Within r2SCAN, Heusler ScPd2Sn in Fm-3m is found to have a volume of 17.5 Å³/atom. As measured, it has a volume of 17.19 Å³/atom (diffraction).

MgZnSSe in Pmm2, No. 25 (at 1 GPa) was studied in PET-MAD-S 1.6 (machine-learned potential), where its volume equals 22.4 Å³/atom.

Within PET-OMat-S (machine-learned potential), Hf₂VC in P6₃/mmc, No. 194 is found to have a volume of 15.9 Å³/atom.

Within r2SCAN, Cd₃Ag₃Al₂ in P-62m, No. 189 is found to have a volume of 19.5 Å³/atom.